Computed values

DFT (r2SCAN) predicts that boron substituting for carbon in AuMnY2C (space group P4/mmm) (sublattice concentration 1/6) has a density of states within about 0.4 eV of the Fermi energy of 0.501 states/eV per atom, a total spin moment per cell of 0.000 Bohr magnetons and a largest local spin magnetic moment μ_spin of 3.187 Bohr magnetons.

DFT (LDA) gives the (1 0 0) facet of CrAsTe (space group Pca2_1) (9.4 Å thick film) a largest local spin magnetic moment μ_spin of 3.507 Bohr magnetons.

PET-OMat-S (machine-learned potential) gives CrMoP4 (space group Cm) a cell volume per atom of 13.7 Å3/atom.

optB88-vdW predicts that the (1 0 0) facet of Cd2Cu2Ba2S5 (space group C2/m) (13.2 Å thick film) has a theoretical minimum direct band gap of 1.029 eV. In experiments on bulk Cd2Cu2Ba2S5 (C2/m), the band gap is 2.21 eV (UV-vis diffuse reflectance).

hybrid DFT (HSE06) gives tantalum substituting for vanadium in V2Mg3O8 (space group Cmce) (sublattice concentration 1/4) a lattice parameter along the a axis of 6.068 angstrom, a cell length b of 11.56 angstrom, a unit-cell edge length c of 8.361 angstrom, an average nearest-neighbor distance at the 4-coordinate dopant site of 1.852 angstrom and a volume change per atom of 2.558 %.

DFT-PBEsol gives the (0 1 0) facet of MoTi (space group Pmmn) (4.7 Å thick film) a density of states within about 0.2 eV of the Fermi energy of 1.146 states/eV per atom.

DFT (LDA) predicts that the (10-10) surface of Ti2InN (space group P63/mmc) (10.6 Å film) has a density of states within about 0.2 eV of the Fermi energy of 0.921 states/eV per atom.

DFT (r2SCAN) predicts that the (11-20) facet of ZnCu2RuY4 (space group R-3m) (7.3 Å thick film) has a surface energy σ of 1.22 J/m^2.